Computed values

Ga4Au3LiS8 (Pmc21) by r²SCANh -> ΔE_f -0.71 eV per atom
B1 CaSe by RPA on RPBE's orbitals, for r²SCAN's lowest face -> RPA surface energy 0.52 J m⁻²
NbTi3N4 (P3m1) by isotropic Eliashberg theory in r²SCAN -> superconducting T_c within the isotropic approximation to Eliashberg theory 8.8 K
TiSc3N3 (Cm) by r2SCAN -> net spin moment 0.00 μB per atom
Zr3BSe2 (10-12) surface (P63/mmc) by r2SCAN -> surface energy σ 1.68 J m⁻²
Ta2MgN3 (P63/mcm) by r2SCAN -> shear modulus of elasticity 220 GPa, Young's modulus of elasticity 529 GPa
Sc3H2S2 (R-3m), spin-orbit: if heavy by r2SCAN -> logarithmically averaged phonon energy ħω_log 24.5 meV, clean-limit London penetration depth (r2SCAN, with any spin-orbit correction) 54 nm, r2SCAN superconducting coherence length in the clean limit, including any spin-orbit correction 714 nm, λ⟨ω²⟩ (r2SCAN, with any SOC correction) 623 meV²
Ti6CoLaSr17Ge2O36 (I4mm) by r2SCAN (remark: without LO-TO splitting) -> ω_max(Γ) 655 cm^-1
Mn5FeGa2 (P-4m2) by r2SCAN -> ΔE_f -0.14 eV per atom
CuBiOSe (P4/nmm) by HSE06 -> bulk modulus K at the HSE06 level 86 GPa, elastic shear modulus μ at the HSE06 level 37 GPa, Young's modulus calculated with HSE06 97 GPa [lab value: bulk modulus 83 GPa (powder, synchrotron XRD in diamond anvil cell), Young's modulus 76.5 GPa (298 K)]
CsCdBr2Cl (P4/mmm) by r2SCAN -> ΔE_f -1.58 eV per atom
Fe6MnTa5Sb6 (P-4m2) by r2SCAN (remark: the magnetic order is undecided) -> net spin moment 0.11 μB per atom